DFT results

With LAK, we obtain for LiAlH4 (I41/a) (-1% uniaxial strain along [001]) a hole mass (harmonic mean over directions) of 4.138 m_e, an energy relative to the unstrained cell of 0.123 meV/atom and a uniaxial stress, positive in tension of -0.230 GPa.

With GLLB-SC, we obtain for hexagonal zinc sulfide (biaxially strained by +2% in the (0001) plane) a theoretical smallest direct gap of 3.577 eV. Measurements on unstrained ZnS (2H, P63mc) find a band gap of 3.91 eV (2 K, gap at Gamma).

With r2SCAN+D3(BJ), we obtain for trigonal selenium a volume of 26.6 Å³/atom. Measurements on Se (P3221) find a volume of 27.26 Å³/atom (diffraction).

Calculations on monoclinic HfO2 (P21/c) (-0.5% biaxial strain in the (100) plane) with PBE yield a longest distance from Hf to its first shell of neighbours of 2.256 Å and a strain normal to the (100) plane of 0.372 %.

Calculations on Si₆C (No. 160) (-1.5% uniaxial strain parallel to [112̄0]) with PBEsol yield a mean transverse strain of 0.364 %.

Calculations on GeZrO4 (P-4m2) with HSE06@PBE yield a theoretical band gap of 2.30 eV.

With PBEsol, we obtain for Mg3Sb2 (P-3m1) a volume of 25.8 Å³/atom. Measurements on it find a volume of 26.18 Å³/atom (diffraction).

With PBEsol, we obtain for Cd₃ZnSeTe₃ (No. 160) a lowest optical phonon at the zone centre (negative if imaginary) of 23.29 cm⁻¹.

With r2SCAN+D3(BJ), we obtain for Na₈Ti₃SnO₁₂ (No. 5) (at 2 GPa) a theoretical smallest direct gap of 3.548 eV.

Calculations on ScInSe₃ (No. 119) (+3% biaxial strain parallel to (001), zero out-of-plane strain) with PBE yield a theoretical smallest direct gap of 0.231 eV.

Calculations on Ta₂S₅ (No. 12) with r2SCAN yield a formation energy of -0.82 eV/atom.

Calculations on W2Mo5 (C2/m) (-1.5% uniaxial strain along [001]) with EAM (force field) yield a volume of 15.7 Å³/atom.

With B3LYP, we obtain for In₅GaAs₆ (No. 156) (remark: doubtful: the run may have ended in a false, metastable or unconverged electronic or spin state) a theoretical smallest direct gap of 0.441 eV.

With PBE+D3(BJ), we obtain for Cs₂PbF₆ (No. 225) (lattice fixed to that of Cs₂GeF₆) a theoretical band gap of 3.71 eV.

With BLYP, we obtain for Cd₅Hg₃S₄Se₄ (No. 160) a theoretical band gap of 0.00 eV.

Calculations on MgZnO₂ (No. 156) with PBE yield a lattice constant a of 3.298 Å, a lattice constant c of 5.202 Å, a density of 4.125 g/cm³ and a mean distance to the nearest neighbour of 1.995 Å.